Calculated properties

K2RuCl6 [P-3m1] by r2SCAN => energy of formation -1.43 eV/atom
ZnHg2Cd3Te6 [#156] by Stillinger-Weber (force field) => shear modulus (Hill average) 18.02 GPa, Young's modulus (Hill average) 47.64 GPa, elastic constant C11 72.18 GPa, elastic constant C12 33.82 GPa, elastic constant C13 29.67 GPa, elastic constant C33 70.99 GPa
cubic barium titanium oxide, under an applied pressure of 8 GPa by LDA => volume 11.8 Å³/atom; vs experiment: BaTiO3 (Pm-3m) at ambient pressure: volume = 12.86 Å³/atom (diffraction)
C14H4Te12 [#4] by rVV10 => hole mass (harmonic mean over directions) 0.806 m_e
NaAlAsH [P63mc] by DD-RSH-CAM => calculated band gap 3.03 eV
MoW2Se3STe2 [#1], P1 ordered phase, 46% dissimilar pairs by rev-vdW-DF2 => mean electron mass 0.59 m_e
CrMn7 [#139] by PBEsol => density of states within about 0.2 eV of the Fermi level 1.788 states/eV per atom, spin polarisation near the Fermi level 46.17 %, largest spin moment on one atom 1.541 μB
tetragonal molybdenum digermanide, +3% uniaxial strain parallel to [100] by vdW-DF-cx => volume 15.4 Å³/atom; vs experiment: unstrained MoGe2 (Pnma): volume = 15.65 Å³/atom (diffraction)
FeReGe [#194] by r2SCAN => energy of formation 0.32 eV/atom
Zn8Pt [#139], -1% (001) biaxial strain by MACE-MPA-0 (machine-learned potential) => volume 14.4 Å³/atom
NiBaS3 [#194] by PET-OMat-S (machine-learned potential) => energy of formation -0.91 eV/atom
VInCaF6 [#149], +1% uniaxial strain parallel to [0001] by TASK => largest spin moment on one atom 1.966 μB
InPbAsSe [#160] by r2SCAN => density 5.860 g/cm³, mean distance to the nearest neighbour 2.733 Å, lattice constant a 4.355 Å, lattice constant c 24.64 Å, mean distance from the Pb site to its 4 nearest neighbours 2.970 Å
Ni2CoTi [#123], in the TiNi2Pd lattice by SevenNet-0 (machine-learned potential) (remark: doubtful: it relaxed to a cell whose proportions differ from the given one's by over 8%) => shear modulus (Hill average) 36.91 GPa, Young's modulus (Hill average) 101.8 GPa, elastic constant C11 176.4 GPa, elastic constant C12 96.91 GPa, elastic constant C13 143.7 GPa, elastic constant C33 197.1 GPa
AlRhCo3Ti3 [#20] by r2SCAN => density of states within about 0.4 eV of the Fermi level 0.464 states/eV per atom, spin polarisation near the Fermi level 74.47 %, largest spin moment on one atom 1.362 μB
AuRh4Mn [#2] by HSE03 => calculated band gap 0.00 eV